Within r²SCAN, the (100) facet of PtNiGe (platinum nickel germanide) [Pmmn, orthorhombic] (thickness t = 7.0 Å) (remark: doubtful: it includes the strain energy of another functional's geometry) is found to have a surface energy of 1.26 J/m².
Within PET-OMat-S (machine-learned potential), a neutral Ge vacancy in BaAlGe [P-6m2] (24-atom cell, from the pure elements) is found to have a defect formation energy of 2.25 eV.
Ta substituting for Hf in FeB-type HfSi [Pnma] (1 in 16) was studied in r2SCAN+D3(BJ)-ATM (remark: doubtful: it includes the strain energy of another functional's geometry), where its substitution energy equals 0.83 eV.
The (100) surface of MgZn2Te3 [Imm2] (10.9 Å film) was studied in LDA, where its ionization potential equals 5.55 eV.
rutile O2Sn (100) (thickness t = 7.2 Å) was studied in PBE+D3(BJ), where its ionization potential equals 7.98 eV. Experimentally, O2Sn (rutile, P42/mnm) has an ionisation energy of 8.5 eV.
Within r2SCAN+rVV10, MnS2 (manganese sulfide) [P-1, triclinic] (remark: doubtful: the gap is so narrow that the bands may be inverted) is found to have a hole mass (harmonic mean over directions) of 1.067 m_e.
A F_{O} center in antiperovskite AuK3O (sublattice concentration 1/7) was studied in SevenNet-0 (machine-learned potential), where its substitution energy equals -2.81 eV.
Within GGA-PBEsol, the (010) surface of NaLiH4N2 [Fdd2] (10.5 Å film) is found to have an ionization potential of 3.98 eV.
Within MACE-MPA-0+D3(BJ) (machine-learned potential), Cu3In2AlO6 (copper indium aluminum oxide) [C2/m, monoclinic] is found to have an energy of formation of -1.54 eV per atom.
α-CsI3Pb [Pm-3m, cubic] was studied in PET-OMAD-S (machine-learned potential), where its volume equals 48.7 Å³ per atom. As measured, CsI3Pb (Pnma) has a volume of 47.46 Å³/atom (295 K, diffraction).
Within GGA-PBE, ordered Cd0.5Hg0.5Se0.5Te0.5 (11-20) [P3m1, trigonal] (thickness t = 11.4 Å) is found to have a mean distance to the nearest neighbour of 2.706 Å, a distance between the film's outermost nuclei of 9.785 Å and a shortest distance between two atoms of 2.605 Å.
Within GGA-PBEsol, FeSTe (100) [Pmn21, orthorhombic] (thickness t = 9.0 Å) (remark: doubtful) is found to have a work function of 4.93 eV.
Within PBE+D3(BJ), the (001) facet of Li-Cd compound LiCd [Fd-3m, cubic] (thickness t = 11.3 Å) is found to have a computed band gap of 0.00 eV.
Cu3TaSe4 (copper tantalum selenide) [P-43m, cubic] was studied in GGA-PBEsol, where its volume equals 22.0 Å³ per atom.
Within LDA, a Ge_{Sb} center in cuprostibite (Cu2Sb) (sublattice concentration 1/8) (remark: doubtful: it includes the strain energy of another functional's geometry) is found to have a substitution energy of 0.20 eV.
Within GGA-PBE, a P_{O} center (4-fold site) in ordered SrHf0.5Ti0.5O3 [I4/m, tetragonal] (sublattice concentration 1/24) is found to have a substitution energy of 7.19 eV.
Within HSE06@PBE, a nanosheet of BiGe2S5Sb [P3m1, trigonal] (1 monolayer) (remark: doubtful) is found to have an electron affinity of 4.91 eV.
Within GGA-PBE, ZnHfO3 (zinc hafnium oxide) [R3c, rhombohedral] is found to have an energy of formation of -2.65 eV per atom.
Within r²SCAN, the (11-20) facet of Pb4SnSe5 (lead tin selenide) [R-3m, rhombohedral] (thickness t = 6.4 Å) (remark: doubtful: it includes the strain energy of another functional's geometry) is found to have a surface energy of 0.52 J/m².
The (110) facet of NbW2CrP2 (niobium tungsten chromium phosphide) [P4mm, tetragonal] (thickness t = 4.5 Å) was studied in GGA-PBE (remark: doubtful), where its density of states within about 0.2 eV of the Fermi level equals 0.642 states/eV per atom.
Within r²SCAN, ordered In0.75Ga0.25Se [I-42m, tetragonal] is found to have a volume of 27.2 Å³ per atom.
Within GGA-PBEsol, SrSnP (strontium tin phosphide) [P4/nmm, tetragonal] is found to have a lattice constant a of 4.325 Å and a lattice constant c of 8.891 Å. In the lab, it shows a = 4.345, c = 8.942 Å (NbCrN type).
B1 ClLi (110) (thickness t = 7.2 Å) was studied in HSE06, where its electron affinity equals 1.42 eV.
GeMgO3 ilmenite (0001) (thickness t = 9.2 Å) was studied in rigid-ion Morse (force field), where its surface energy equals 1.23 J/m².
Within PBE+D3(BJ), Sb substituting for Te in In4TeSeS2 [R3m] (1 in 4) (remark: doubtful: the moment doesn't fit the electron count, so bands are partly filled on this k-mesh) is found to have a net spin moment of the cell of 0.557 μB and a largest spin moment on one atom of 0.117 μB.
the Pt-Ni-Cu-Al compound PtNiCu2Al4 [Pmm2, orthorhombic] was studied in MACE-MPA-0 (machine-learned potential) (remark: doubtful: it relaxed to a cell whose proportions differ from the given one's by over 8%), where its volume equals 13.4 Å³ per atom.
Within r²SCAN, the (110) surface of LiAsSe2 [C2/m] (10.8 Å film) is found to have an electron affinity of 4.57 eV.
Within r²SCAN, Ag2PdH2 (silver palladium hydride) [I4/mmm, tetragonal] is found to have a volume of 11.6 Å³ per atom.
The (001) facet of Ti-Au compound TiAu2 [I4/mmm, tetragonal] (thickness t = 4.2 Å) was studied in AM05, where its density of states within about 0.2 eV of the Fermi level equals 1.235 states/eV per atom, its spin polarisation near the Fermi level equals 31.38 % and its largest spin moment on one atom equals 0.777 μB.
Within GGA-PBEsol, a neutral Vac_{As} center in ordered AlP0.8As0.2 [I-4, tetragonal] (40-atom supercell, elemental reference states) (remark: doubtful: it includes the strain energy of another functional's geometry) is found to have a defect formation energy of 4.26 eV.
Within GGA-PBEsol, an In_{Mo} center in CMoNTi [P3m1, trigonal] (sublattice concentration 1/9) is found to have a density of states within about 0.4 eV of the Fermi level of 0.511 states/eV per atom.
ordered Hf0.75Zr0.25Se2 [P2/m, monoclinic] was studied in PET-OMAD-S+D3(BJ) (machine-learned potential), where its energy of formation equals -1.31 eV per atom.